[HSE06] Pb2GeS4 (C2/c): calculated energy gap = 1.17 eV [experiment: Pb2GeS4 (α, monoclinic, P21/c): band gap = 2.29 eV]
[G0W0 from HSE06 with spin-orbit coupling] Au2 O12 S3 (Cc, monoclinic), start: HSE06: calculated energy gap = 4.33 eV
[r²SCAN] Sb3 Ti5 Zn1 (P63/mcm, hexagonal): calculated energy gap = 0.00 eV
[r2SCAN+D4] Bi2Te3 (P-3m1): calculated energy gap = 0.91 eV [experiment: Bi2Te3 (Sb2Te3 type): band gap = 0.13 eV (single crystal, 290 K, indirect, nearly intrinsic crystal, optical transmission)]
[r2SCAN+rVV10] Rb1 Sb1 Zn1 (P63/mmc, hexagonal): calculated energy gap = 0.94 eV
[HSE06] Ag1 Hg1 Rb1 S2 (Cmme, orthorhombic): calculated energy gap = 2.07 eV
[r²SCAN] K2Si3O7 (R-3m): calculated energy gap = 5.35 eV
[HSE06] erbium orthoborate (R-3c, rhombohedral) (remark: 4f levels left out): calculated energy gap = 7.19 eV
[HSE06] F6 Ge1 Pb1 (R-3, rhombohedral): calculated energy gap = 7.24 eV
[r²SCAN] Ca3 Ga2 N4 (C2/c, monoclinic): calculated energy gap = 2.56 eV
[HSE06] Cu1 Hg1 I4 Tl1 (I-4, tetragonal): calculated energy gap = 2.33 eV
[r²SCAN] Ag1 Lu1 S1 Se1 (I41md, tetragonal): calculated energy gap = 1.26 eV
[HSE06] CsK4LiSb2 (P63/mmc): calculated energy gap = 1.20 eV
[HSE06] rubidium cadmium bromide (I4/mcm, tetragonal): calculated energy gap = 2.60 eV
[HSE06+D3] Cl1 In1 S4 Sb2 (C2/m, monoclinic): calculated energy gap = 2.17 eV [experiment: band gap = 1.8 eV (UV-vis diffuse reflectance)]
[HSE06] Li2 O5 P1 Sb1 (P4/ncc, tetragonal): calculated energy gap = 5.11 eV
[HSE06] C1 N4 Th2 (P63/mmc, hexagonal): calculated energy gap = 3.13 eV
[r2SCAN+U] Cr1 Cu1 F6 (R-3, rhombohedral): calculated energy gap = 0.64 eV
[HSE06] tychite (Na6Mg2(CO3)4(SO4)): calculated energy gap = 6.58 eV
[r²SCAN] YRu3B2 (P6/mmm): calculated energy gap = 0.00 eV [experiment: band gap = 0 eV (a metal, no gap)]
[DD-r2SCANH with spin-orbit coupling] Ba1 O8 Pb1 W2 (P2, monoclinic): calculated energy gap = 4.75 eV
[HSE06] Bi1 K1 S1 Te1 (R3m, rhombohedral): calculated energy gap = 2.06 eV
[HSE06] Ba1 Cl8 Pb3 (Pm-3m, cubic): calculated energy gap = 4.29 eV
[r²SCAN] sodium carbonate (Pmmn, orthorhombic): calculated energy gap = 4.47 eV